Computed values

r2SCAN+rVV10 gives SnTi2O5 [P2_1/c] a cell volume per atom of 12.4 A^3/atom. r2SCAN gives IrAu2O3 [Pmn2_1] a cell volume per atom of 14.2 A^3/atom. r2SCAN gives Al2ZnB2ON4 [P2_1] a cell volume per atom of 9.8 A^3/atom. r2SCAN gives PdMn3 [P4/mmm] a cell volume per atom of 14.8 A^3/atom. vdW-DF3-opt2 predicts that MoCaO3 [Pbcm] has a cell volume per atom of 11.8 A^3/atom. As measured, MoCaO3 (Pnma) has a volume of 11.84 Å³/atom (diffraction). r2SCAN+U predicts that NiFeO4H2 [Cc] has a cell volume per atom of 7.9 A^3/atom. r2SCAN predicts that Cu2Ti4Ba [Cmmm] has a cell volume per atom of 22.1 A^3/atom. r2SCAN predicts that Fe7Mo2Ti4 [R-3m] has a cell volume per atom of 13.6 A^3/atom. r2SCAN predicts that Ru2PdO4 [Pm] has a cell volume per atom of 11.2 A^3/atom. r2SCAN+U predicts that LaCrO3 [Imma] has a cell volume per atom of 11.8 A^3/atom. As measured, LaCrO3 (Pnma) has a volume of 11.76 Å³/atom (293 K, diffraction). r2SCAN gives In3C2 [P2/m] a cell volume per atom of 19.9 A^3/atom. r2SCAN predicts that MgAl2SnO6 [P1] has a cell volume per atom of 10.4 A^3/atom. r2SCAN+rVV10 gives SnP2S7 [Aea2] a cell volume per atom of 25.3 A^3/atom. r2SCAN+U predicts that WPbO3 [P1] has a cell volume per atom of 14.6 A^3/atom. r2SCAN+rVV10 gives Ta2CuSe5 [P2_1/m] (nonmagnetic calculation) a cell volume per atom of 22.0 A^3/atom. r2SCAN predicts that CrRhSn2 [R-3m] has a cell volume per atom of 19.2 A^3/atom. r2SCAN predicts that silicon diselenide [I-42d] has a cell volume per atom of 26.5 A^3/atom. In experiments on SiSe2 (Ibam), the volume is 28.25 Å³/atom (diffraction). r2SCAN predicts that GaCoCr [P-3m1] has a cell volume per atom of 12.5 A^3/atom. r2SCAN gives ZnMn2SiS5 [Cmm2] a cell volume per atom of 21.4 A^3/atom. r2SCAN+U predicts that LuMnF6 [I4/mmm] has a cell volume per atom of 16.7 A^3/atom. r2SCAN gives PtCoMn2 [P4/mmm] a cell volume per atom of 13.5 A^3/atom. r2SCAN gives Lu2MnFeO6 [P21/c] a cell volume per atom of 10.9 A^3/atom. r2SCAN+rVV10 predicts that VHBr [Pmmn] has a cell volume per atom of 16.8 A^3/atom. r2SCAN+rVV10 gives Nb2AlScTe6 [P-1] a cell volume per atom of 28.6 A^3/atom.